DFT results

Crystal & Symmetry & System & expt. & Functional & Remark & Average volume per atom [Å3/atom] \\
\hline
hexagonal CoGeTi & P-62m & - & - & PET-OMat-S (machine-learned potential) & - & 13.8 \\
LaPd2Ge2 & I4/mmm & - & - & DFT-PBEsol & - & 19.0 \\
cubic AsNa$_{3}$Se$_{3}$ & P2$_{1}$3 & - & - & PET-OMAD-S (machine-learned potential) & - & 24.6 \\
Ni2InSn & Fm-3m & -1% biaxial strain in the (001) plane & - & vdW-DF-cx & - & 15.2 \\
alpha-quartz GeO2 & P3221 & - & volume = 13.54 Å³/atom (298 K, diffraction) & DFT-PBEsol & - & 13.6 \\
orthorhombic Mo$_{3}$N$_{4}$W & Imm2 & uniaxial strain ∥ [001]: -2.4% & - & DFT (LDA) & - & 9.7 \\
InGaAl2Sb4 & Pm & -0.5% uniaxial strain along [001] & - & DFT-PBEsol & - & 30.3 \\
AgAsSe2 & R-3m & - & volume = 22.54 Å³/atom (diffraction) & DFT-PBEsol & - & 20.6 \\
hexagonal N$_{3}$NbTa$_{2}$ & P-6 & - & - & optB88-vdW & - & 11.6 \\
trigonal Cd$_{2}$S$_{2}$SeSn & P3m1 & - & - & PET-OMAD-S (machine-learned potential) & - & 26.2 \\
monoclinic O$_{8}$Pb$_{3}$Ta$_{2}$ & C2 & - & - & PBE+U & doubtful: it relaxed to a cell whose proportions differ from the given one's by over 8% & 17.0 \\
orthorhombic ClGa$_{2}$P & Pmn2$_{1}$ & - & - & rev-vdW-DF2 & - & 22.8 \\
trigonal GeMgN$_{2}$ & P3m1 & - & - & PBE+D3(BJ) & - & 12.0 \\
monoclinic Al$_{2}$O$_{8}$SbTa & P2 & - & - & DFT-r2SCAN & - & 10.0 \\
hexagonal Co$_{6}$MoW & P-6m2 & uniaxial strain ∥ [0001]: +1% & - & DFT-PBE & - & 11.6 \\
hexagonal AuPt & P-6m2 & - & - & DFT-r2SCAN & - & 16.4 \\
tetragonal InLiO & P4$_{2}$22 & at p = 6 GPa & - & SevenNet-0 (machine-learned potential) & doubtful: it relaxed to a cell whose proportions differ from the given one's by over 8% & 15.1 \\
monoclinic CuSn$_{3}$ & C2/m & at p = 6 GPa & - & DFT (LDA) & - & 20.7 \\
tetragonal Br$_{3}$Cl$_{3}$Cs$_{2}$Pb$_{2}$ & P4mm & - & - & PET-MAD-S 1.6 (machine-learned potential) & - & 39.3 \\
HfAsI & P3m1 & - & - & PET-OMAD-S+D3(BJ) (machine-learned potential) & - & 25.5 \\
orthorhombic AlO$_{4}$Ta & Cmmm & - & AlO4Ta (C2/m): volume = 11.73 Å³/atom (diffraction) & CHGNet 0.3.0 (machine-learned potential) & - & 10.5 \\
cotunnite (Cl$_{2}$Pb) & - & under biaxial strain of +0.75% in the (010) plane & unstrained Cl2Pb (Pnma): volume = 25.91 Å³/atom (diffraction) & PET-MAD-S 1.6 (machine-learned potential) & - & 27.1 \\
Ca2FeI6 & Fm-3m & - & - & PET-MAD-S 1.6 (machine-learned potential) & - & 33.5 \\
wurtzite CdSe & P63mc & +1.6% biaxial strain in the (11-20) plane & unstrained CdSe (P63mc): volume = 28.05 Å³/atom (diffraction) & DFT-PBE & - & 30.2 \\